Computed values

compound & symmetry & system & theory & result & measured \\
\hline
monoclinic C8H19AlCl2N2 & P2_1 & - & HSE06+D3 & computed minimum direct energy gap 5.456 eV & - \\
orthorhombic BN & Fmm2 & - & DD-r2SCANH & computed minimum direct energy gap 7.237 eV & BN (hexagonal (h-BN), P63/mmc): smallest direct gap = 6.4 eV (film, 300 K, photocurrent spectroscopy) \\
SrNiSO6 & P312 & -0.5% biaxial strain in the (0001) plane & DFT-HSE06 & computed minimum direct energy gap 3.142 eV; total energy per atom referenced to zero strain 0.626 meV/atom; mean in-plane stress (negative in compression) -1.838 GPa & - \\
tetragonal Pb6CdS7 & I4/mmm & -1% biaxial strain in the (001) plane & DFT-r2SCAN & computed minimum direct energy gap 0.981 eV & - \\
hexagonal TiO2 & P6_3/mmc & - & r2SCANh & computed minimum direct energy gap 4.635 eV & TiO2 (anatase, I41/amd): smallest direct gap = 3.98 eV (experiment quoted from earlier work) \\
hexagonal MgCdZnSe3 & P6_3mc & at 3 GPa & evGW0@r2SCAN & computed minimum direct energy gap 2.596 eV; median optical transition energy E_med 7.147 eV & - \\
triclinic CdBiAsO5 & P-1 & -1.5% biaxial strain in the (001) plane & SG4 & computed minimum direct energy gap 3.271 eV & - \\
monoclinic GaAl5P4As2 & Cm & +2% biaxial strain in the (001) plane & HSE06@PBE & computed minimum direct energy gap 2.103 eV & - \\
rhombohedral LiSbO3 & R-3c & - & DFT-HSE06 & computed minimum direct energy gap 3.993 eV; harmonic mean of the directional hole effective masses 2.106 m0 & - \\
AgHgSI & Pmma & +1.6% biaxial strain in the (001) plane & DFT-HSE06 & computed minimum direct energy gap 2.410 eV; harmonic mean of the directional hole effective masses 1.325 m0 & - \\
orthorhombic C4H12Si & Pnma & - & rMGGAC & computed minimum direct energy gap 6.855 eV & - \\
K2GeI4 & I4/mmm & - & DFT-HSE06 & computed minimum direct energy gap 1.117 eV & - \\
tetragonal Ca2SbH & P4/nmm & - & DFT-HSE06 & computed minimum direct energy gap 1.861 eV; VRH shear modulus G 32.81 GPa; Hill Young's modulus EH 78.96 GPa; elastic constant C11 81.89 GPa; elastic constant C12 26.13 GPa; elastic constant C13 16.79 GPa & - \\
trigonal BaAl2Hf2O8 & P-3 & on the lattice of BaAl2Ti2O8 & LAK & computed minimum direct energy gap 4.658 eV & - \\
rhombohedral NaYSSe & R3m & +1.5% shear strain between [0001] and [1-100] & DD-r2SCANH & computed minimum direct energy gap 4.340 eV; median optical transition energy E_med 7.480 eV & - \\
cubic Cs2HfBr6 & - & - & DD-PBE0 & computed minimum direct energy gap 5.700 eV & - \\
monoclinic Pb4ZnSeTe4 & Cm & - & DFT-HSE06 & computed minimum direct energy gap 1.150 eV & - \\
Cd4Zn3S6Se & R3m & - & DFT-HSE06 & computed minimum direct energy gap 1.752 eV & - \\
trigonal ScSiSe3 & P-31m & - & DD-PBE0 & computed minimum direct energy gap 1.999 eV & - \\
orthorhombic Mo2VReS8 & Imm2 & +1.2% biaxial strain in the (010) plane & r2SCAN+rVV10 & computed minimum direct energy gap 1.007 eV & - \\
triclinic C6H6N4O2 & P-1 & +2% biaxial strain in the (100) plane, other dimensions held & HISS & computed minimum direct energy gap 4.735 eV & - \\
tetragonal CsHI2 & I4/mcm & -1.5% uniaxial strain along [100] & DFT (LDA) & computed minimum direct energy gap 3.670 eV & - \\
trigonal ordered Ga0.75Al0.25Se0.75S0.25 & P3m1 & at 4.5 GPa & TPSSh & computed minimum direct energy gap 2.190 eV; median optical transition energy E_med 5.878 eV & - \\
InGaO3 & P61 & - & DFT-HSE06 & computed minimum direct energy gap 3.623 eV & InGaO3 (β-Ga2O3 type, C2/m): band gap = 3.3 eV (approximate) \\